Computed values

Calculations on trigonal CdMg3S2Se2 (P3m1) with DFT-PBE yield a formation energy of -1.16 eV/atom.
With DFT-r2SCAN, we obtain for In6PAs5 (P3m1) (+1.2% biaxial strain in the (0001) plane) a strain normal to the (0001) plane of -0.712 %.
Calculations on cubic Be2Ta (Fd-3m) (at 12 GPa) with DFT-r2SCAN yield a volume of 10.8 Å³/atom.
With GLLB-SC, we obtain for Ge3Si3N8 (R3) (-4.5% biaxial strain in the (0001) plane, other dimensions held) a theoretical band gap of 5.74 eV.
Calculations on trigonal MgCdZnO3 (P3m1) (+1% biaxial strain in the (0001) plane, other dimensions held) with MACE-MPA-0 (machine-learned potential) yield an energy relative to the unstrained cell of 1.865 meV/atom and a mean in-plane stress, positive in tension of 2.127 GPa.
With DFT-PBEsol, we obtain for 3R-CuRhO2 (-0.8% uniaxial strain along [1-100]) an energy relative to the unstrained cell of 0.458 meV/atom and a uniaxial stress, positive in tension of -1.145 GPa.
With DFT (LDA), we obtain for monoclinic V3Se4 (C2/m) a net magnetic moment of 0.28 μB/atom.
Calculations on trigonal Ga3B3N5As (P3m1) (+1.5% biaxial strain in the (0001) plane, other dimensions held) with r²SCAN+rVV10 yield a mean distance to the nearest neighbour of 1.724 Å, a shortest distance from N to its first shell of neighbours of 1.505 Å and a longest distance from N to its first shell of neighbours of 1.732 Å.
With DFT-PBEsol, we obtain for a sheet of Hf2VSnS8 a net magnetic moment of 0.08 μB/atom.
Calculations on orthorhombic Zn6SeSTe4 (C222) with DFT-r2SCAN yield a hole mass (harmonic mean over directions) of 0.252 m_e.
With DFT-PBE, we obtain for delafossite AgAlO2 (R-3m) a density of 6.091 g/cm³, a mean distance to the nearest neighbour of 1.985 Å, a lattice constant a of 2.917 Å, a lattice constant c of 18.52 Å and a mean distance from the Ag site to its 2 nearest neighbours of 2.126 Å. When it is measured, a = 2.887, c = 18.316 Å (3-layer polytype, powder XRD).
With DFT-PBE, we obtain for tetragonal KLaHf2O6 (P4/mmm) (remark: doubtful: it includes the strain energy of another functional's geometry) a formation energy of -3.33 eV/atom.
With DFT-PBEsol, we obtain for cubic Hf3InN4 (Pm-3m) a volume of 11.8 Å³/atom.
Calculations on CuAu-ordered Ga2PAs (P-4m2) (+1.6% biaxial strain in the (001) plane, other dimensions held) with DFT-PBE yield a hole mass (harmonic mean over directions) of 0.095 m_e, an energy relative to the unstrained cell of 5.046 meV/atom and a mean in-plane stress, positive in tension of 2.359 GPa.
With DFT (LDA), we obtain for hexagonal K3Cl2Br (P-6m2) (P-6m2 order with 25% unlike pairs) (remark: doubtful: it includes the strain energy of another functional's geometry) an energy relative to the P-6m2 order with 38% unlike pairs of -2.012 meV/atom.
Calculations on cubic IrNiSi (F-43m) with DFT-PBE yield a density of states within about 0.2 eV of the Fermi level of 0.816 states/eV per atom and a mean Fermi velocity of 3.624 10⁵ m/s.
With PET-OMat-S (machine-learned potential), we obtain for Hg2SSe (Pmn21) an energy relative to the Cm order of -0.573 meV/atom.
Calculations on trigonal Ni2Al (P-3m1) (+1.5% uniaxial strain along [11-20]) with DFT-r2SCAN yield a mean transverse strain of -0.682 %.
Calculations on rutile-type ZrO2 with DFT-PBEsol yield a shear modulus (Hill average) of 93.22 GPa, a Young's modulus (Hill average) of 243.6 GPa, an elastic constant C11 of 252.4 GPa, an elastic constant C12 of 184.5 GPa and an elastic constant C13 of 149.6 GPa. In the lab, ZrO2 (monoclinic, P21/c) shows a shear modulus of 97 GPa (polycrystal, extrapolated to zero porosity). In the lab, ZrO2 (phase not stated) shows a Young's modulus of 205 GPa (298 K).
With DFT-r2SCAN, we obtain for rhombohedral Cu2HN (R3m) a density of states within about 0.2 eV of the Fermi level of 0.131 states/eV per atom.
Calculations on monoclinic MgZn6O7 (C2/m) (+1.2% uniaxial strain along [010]) with DFT-PBEsol yield an energy relative to the unstrained cell of 0.822 meV/atom and a uniaxial stress, positive in tension of 2.405 GPa.
Calculations on a 2D sheet of Al5InTe3Se3 (+1% biaxial strain in its plane) with DFT-PBEsol (remark: doubtful) yield an electron affinity of 3.74 eV.
Calculations on rhombohedral Zr2Nb3C2N3 (R3m) (+1% biaxial strain in the (11-20) plane) with DFT-r2SCAN yield a lattice constant c of 39.38 Å, a density of 7.490 g/cm³, a mean distance to the nearest neighbour of 2.238 Å, a shortest distance from Nb to its first shell of neighbours of 2.199 Å, a longest distance from Nb to its first shell of neighbours of 2.345 Å and a strain normal to the (11-20) plane of -0.629 %.
With DFT-PBE, we obtain for tetragonal WAl4 (I4/m) (-2.4% biaxial strain in the (100) plane) (remark: doubtful: the cells may differ in a second way, such as a distortion that only some of them made, so their differences needn't come from the stated change) a density of states within about 0.2 eV of the Fermi level of 0.342 states/eV per atom, an energy relative to the unstrained cell of 3.368 meV/atom and a mean in-plane stress, positive in tension of -3.203 GPa.